{"formula": "Mg-Sc-Ga compound MgSc2Ga2", "sg": "P4/mbm", "xc": "SCAN", "density of states within about 0.2 eV of the Fermi level [states/eV per atom]": 0.646}
{"formula": "Pt2GeSi", "sg": "P2_1/m", "xc": "RPBE", "density of states within about 0.2 eV of the Fermi level [states/eV per atom]": 0.263}
{"formula": "willemite-II trisilicon tetranitride", "observed": "Si3N4 (amorphous): electronic permittivity = 4.2", "xc": "DFT-PBEsol", "lowest optical phonon at the zone centre (negative if imaginary) [cm⁻¹]": 272.7, "mean electronic relative permittivity": 4.735}
{"formula": "MgZn3P2S", "sg": "P4/mmm", "xc": "DFT-r2SCAN", "volume [Å³ per atom]": 19}
{"formula": "gallium aluminum arsenide Ga3AlAs4", "sg": "Fmm2", "xc": "GFN1-xTB (tight binding)", "energy relative to the Pmm2 order [meV/atom]": -3.421}
{"formula": "Ge3SiO8", "sg": "C2/m", "xc": "SevenNet-l3i5+D3(BJ) (machine-learned potential)", "volume [Å³ per atom]": 9}
{"formula": "Ga2Al2As3Bi", "sg": "Pm", "case": "+1.5% biaxial strain in the (001) plane", "xc": "DFT-PBE", "lattice constant a [Å]": 7.362, "lattice constant b [Å]": 4.251, "lattice constant c [Å]": 7.241, "density [g/cm³]": 4.888, "mean distance to the nearest neighbour [Å]": 2.538, "shortest distance from Ga to its first shell of neighbours [Å]": 2.527}
{"formula": "W3Ge2Si4", "sg": "Cm", "case": "2 GPa", "xc": "DFT-PBEsol", "volume [Å³ per atom]": 14}
{"formula": "fluorite-type CoSi2", "sg": "Fm-3m", "case": "+0.8% biaxial strain in the (001) plane", "observed": "unstrained CoSi2 (Fm-3m): volume = 12.87 Å³/atom (diffraction)", "xc": "vdW-DF2", "volume [Å³ per atom]": 14}
{"formula": "gallium aluminum tin oxide Ga2Al2SnO8", "sg": "C2/m", "case": "biaxially strained by +2% in the (100) plane, cell otherwise fixed", "xc": "DFT-r2SCAN", "mean electron effective mass [electron masses]": 0.32}
{"formula": "Mg3H4O5", "sg": "P-3m1", "xc": "GW (G₀W₀@PBE)", "calculated smallest direct gap [eV]": 6.591}
{"formula": "ScFe6Ge6", "sg": "P6/mmm", "case": "spins ferromagnetic", "xc": "DFT-PBEsol", "calculated band gap [eV]": 0.0}
{"formula": "lonsdaleite elemental silicon", "case": "+2.4% [0001] uniaxial strain, lateral dimensions fixed", "observed": "unstrained Si (Fd-3m): electron mass = 0.26 mₑ (a conductivity mass)", "xc": "DFT-PBEsol", "mean electron effective mass [electron masses]": 0.27}
{"formula": "tungsten molybdenum nitride W2MoN3", "sg": "Imm2", "xc": "DFT-r2SCAN", "lattice constant a [Å]": 2.860, "lattice constant b [Å]": 17.28, "lattice constant c [Å]": 4.961, "density [g/cm³]": 13.70, "mean distance to the nearest neighbour [Å]": 2.163, "shortest distance from W to its first shell of neighbours [Å]": 2.148}
{"formula": "Li4CS6O", "sg": "P31m", "xc": "MACE-MPA-0 (machine-learned potential)", "shear modulus (Hill average) [GPa]": 21.12, "Young's modulus (Hill average) [GPa]": 53.88, "elastic constant C11 [GPa]": 82.52, "elastic constant C12 [GPa]": 42.52, "elastic constant C13 [GPa]": 13.69, "elastic constant C33 [GPa]": 65.56}
{"formula": "Ru3NiSi3", "sg": "Pnma", "xc": "DFT-PBE", "largest spin moment on one atom [μB]": 0.000}
{"formula": "chromium manganese vanadium oxide CrMnV2O7", "sg": "C2", "xc": "SevenNet-l3i5 (machine-learned potential)", "lowest optical phonon at the zone centre (negative if imaginary) [cm⁻¹]": -1016}
{"formula": "VPtTe4", "sg": "P2/m", "case": "-1% biaxial strain in the (001) plane", "xc": "PBE+D3(BJ)", "volume [Å³ per atom]": 24}
{"formula": "strontium magnesium copper arsenide SrMgCuAs2", "sg": "P3m1", "case": "in the SrMgCuSb2 lattice", "xc": "DFT-PBEsol", "mean distance to the nearest neighbour [Å]": 2.802, "mean distance from the As site to its 4 nearest neighbours [Å]": 2.690}
{"formula": "lanthanum yttriate (LaYO3)", "sg": "P3m1", "xc": "DFT (LDA)", "calculated band gap [eV]": 3.9}
{"formula": "Li5Cl4Br", "sg": "I4/mmm", "case": "12 GPa", "xc": "r2SCAN+rVV10", "calculated band gap [eV]": 7.0}
{"formula": "TaNbC2", "sg": "P-6", "case": "-0.8% biaxial strain in the (0001) plane", "xc": "DFT (LDA)", "density of states within about 0.4 eV of the Fermi level [states/eV per atom]": 0.544}
{"formula": "Li-Lu compound Li2Lu", "sg": "Fd-3m", "xc": "WC", "remark": "without LO-TO splitting", "highest zone-center phonon frequency [cm⁻¹]": 452}
{"formula": "Ga3AlN2P2", "sg": "Cm", "case": "uniaxially strained by -2.4% along [010]", "xc": "r2SCAN+rVV10", "calculated band gap [eV]": 0.0}
{"formula": "Pt-Pd-Zn compound PtPdZn2", "sg": "Pmmm", "xc": "DFT-r2SCAN", "density of states at the Fermi level [states/eV per atom]": 0.188, "mean Fermi velocity [10⁵ m/s]": 11.80}
{"formula": "Ge7Si3", "sg": "R3m", "case": "2 GPa", "xc": "DFT-PBE", "volume [Å³ per atom]": 22}
{"formula": "Zn2SeTe", "sg": "Cm", "xc": "DFT-PBE", "volume [Å³ per atom]": 26}
{"formula": "SnGeSe4", "sg": "P2/m", "case": "-3% (100) biaxial strain", "xc": "PBE+D3(BJ)", "remark": "doubtful", "density of states within about 0.2 eV of the Fermi level [states/eV per atom]": 0.169, "energy relative to the unstrained cell [meV/atom]": 17.28}
{"formula": "Co-Pd-Ni compound CoPd2Ni", "sg": "P4/mmm", "case": "biaxially strained by +3% in the (110) plane, cell otherwise fixed", "xc": "DFT-PBE", "density of states within about 0.2 eV of the Fermi level [states/eV per atom]": 1.682, "spin polarisation near the Fermi level [%]": -81.83, "largest spin moment on one atom [μB]": 2.030, "energy relative to the unstrained cell [meV/atom]": 27.39, "mean in-plane stress, positive in tension [GPa]": 10.16}
{"formula": "Zintl phase NaIn", "xc": "MACE-MPA-0 (machine-learned potential)", "energy relative to the C2/m structure [meV/atom]": -47.37}
{"formula": "SiSSe", "sg": "P3m1", "xc": "optB88-vdW", "mean electron effective mass [electron masses]": 0.34}
{"formula": "eta2-AlCu", "observed": "band gap = 0 eV (metallic, no gap)", "xc": "DFT-PBEsol", "calculated band gap [eV]": 0.0}